We ran PBEsol on Ga3AlN4 (space group P-43m) (+2% biaxial strain in the (001) plane, other dimensions held) and found that its energy difference ΔE with respect to the unstrained lattice is 11.04 meV per atom and its average in-plane stress (tensile positive) is 7.798 GPa.
We ran PBE on ZrHf2O6 (space group P-3m1, no. 164) (at a pressure of 15 GPa) and found that its mean atomic volume is 10.4 Å^3/atom.
When half-Heusler titanium cobalt antimonide (-1% isotropic strain within the (111) plane) is calculated with PBEsol, the energy difference ΔE with respect to the unstrained lattice is 2.978 meV per atom and the average in-plane stress (tensile positive) is -2.769 GPa.
When ordered InSb0.25As0.75 (space group P-43m, no. 215) is calculated with r2SCANh (remark: doubtful: the run may have ended in a false, metastable or unconverged electronic or spin state), the theoretical lowest direct bandgap is 0.212 eV.
When Ni3CoHf2Si4 (space group C222, no. 21) (-1% [100] uniaxial strain) is calculated with MACE-MPA-0 (machine-learned potential), the energy difference ΔE with respect to the unstrained lattice is 0.901 meV per atom and the uniaxial normal stress (compression negative) is -2.155 GPa.
When Li2H6SeSO10 (space group P1, no. 1) is calculated with rev-vdW-DF2, the effective mass of electrons is 0.89 m_0.
We ran MACE-MPA-0 (machine-learned potential) on RuSc2N2O2 (space group P-6m2, no. 187) and found that its mean atomic volume is 11.9 Å^3/atom.
When ZrCu (space group Cmcm, no. 63) is calculated with LAK (remark: doubtful: it includes the strain energy of another functional's geometry), the ΔE_f is -0.08 eV atom⁻¹.
When BaCaCd2O4 (space group P4/mmm) is calculated with SevenNet-0 (machine-learned potential), the C11 is 198.6 GPa, the C12 is 122.5 GPa, the C13 is 15.34 GPa, the C33 is 118.8 GPa and the C44 is -21.70 GPa.
We ran MEAM (force field) on AlN (aluminum nitride) (space group F-43m, no. 216) (+0.75% isotropic strain within the (111) plane) and found that its mean atomic volume is 10.5 Å^3/atom. In experiments on unstrained AlN (P63mc), the volume is 10.43 Å³/atom (diffraction).
When Ga5BN4Sb2 (space group P3m1) is calculated with LDA, the density of states within about 0.4 eV of the Fermi energy is 0.128 states/eV per atom.
When Cu2SrS2 (space group I4/mmm, no. 139) is calculated with PBEsol, the effective mass of electrons is 0.26 m_0.